Calculated properties

LDA predicts that cubic Co (Fm-3m) has a density of electronic states g(E) within roughly 0.2 eV on either side of the Fermi level of 1.201 states/eV per atom, a mean carrier speed at the Fermi energy of 3.594 10⁵ m/s, a spin polarization P close to the Fermi level of -59.50 %, a modulus of rigidity (Hill average) of 127.9 GPa, an aggregate Young's modulus Y (VRH) of 331.1 GPa and an elastic constant C11 of 370.1 GPa. Experiment gives it a Young's modulus of 199.7 GPa (β (fcc), 298 K) and a C11 of 225 GPa (298 K). Experiment gives Co (P63/mmc) a shear modulus of 78.5 GPa (298 K).
PBE predicts that monoclinic intermetallic PdNi3 (C2/m) (+1.6% uniaxial strain along [001]) has a density of electronic states g(E) within roughly 0.2 eV on either side of the Fermi level of 1.677 states/eV per atom, a spin polarization P close to the Fermi level of -78.80 %, a maximum spin magnetic moment on a single atom of 0.736 μB, a strain energy per atom of 1.192 meV atom⁻¹ and a σ (uniaxial, tension positive) of 2.075 GPa.
rVV10 predicts that monoclinic CrPtS4 (chromium platinum sulfide) (P2/m) (+2% biaxial strain in the (100) plane) has a density of electronic states g(E) within roughly 0.2 eV on either side of the Fermi level of 0.435 states/eV per atom, a spin polarization P close to the Fermi level of 35.72 %, a maximum spin magnetic moment on a single atom of 2.422 μB, a strain energy per atom of 6.882 meV atom⁻¹ and a mean in-plane stress σ∥ (positive = tensile) of 3.011 GPa.
LDA predicts that Ru3Ir (Pmm2) has a density of electronic states g(E) within roughly 0.2 eV on either side of the Fermi level of 0.837 states/eV per atom.
PBE+SOC gives β′-AgZn (Pm-3m) (-1% uniaxial strain along [111]) a density of electronic states g(E) within roughly 0.2 eV on either side of the Fermi level of 0.239 states/eV per atom and a mean carrier speed at the Fermi energy of 14.75 10⁵ m/s.
LDA gives tetragonal IrPd2NiGe2 (iridium palladium nickel germanide) (P-4m2) a density of electronic states g(E) within roughly 0.2 eV on either side of the Fermi level of 0.392 states/eV per atom.
PBEsol gives tetragonal intermetallic CrFeCuIn (P4mm) (at 2 GPa) (remark: not the ground state) a density of electronic states g(E) within roughly 0.2 eV on either side of the Fermi level of 0.922 states/eV per atom, a mean carrier speed at the Fermi energy of 1.914 10⁵ m/s, a spin polarization P close to the Fermi level of -22.61 % and a maximum spin magnetic moment on a single atom of 2.653 μB.
PBEsol predicts that trigonal Na2PtGeO4 (P-3m1) (on the lattice of Na2NiGeO4) has a density of electronic states g(E) within roughly 0.2 eV on either side of the Fermi level of 0.440 states/eV per atom.
PBE predicts that rhombohedral Sn2CSi (R3m) (+0.5% biaxial strain in the (0001) plane) has a density of electronic states g(E) within roughly 0.2 eV on either side of the Fermi level of 0.200 states/eV per atom, a mean carrier speed at the Fermi energy of 3.765 10⁵ m/s, a strain energy per atom of 0.343 meV atom⁻¹ and a mean in-plane stress σ∥ (positive = tensile) of 0.716 GPa.
rev-vdW-DF2 gives Si4C3Ge (P3m1) a density of electronic states g(E) within roughly 0.2 eV on either side of the Fermi level of 0.220 states/eV per atom.
PBE gives orthorhombic InGaAsBi (Pmm2) (remark: doubtful) a density of electronic states g(E) within roughly 0.2 eV on either side of the Fermi level of 0.100 states/eV per atom.
PBEsol+SOC predicts that orthorhombic Ca2Mg2HfScGe4 (Amm2) (+0.8% biaxial strain in the (001) plane) has a density of electronic states g(E) within roughly 0.2 eV on either side of the Fermi level of 0.363 states/eV per atom.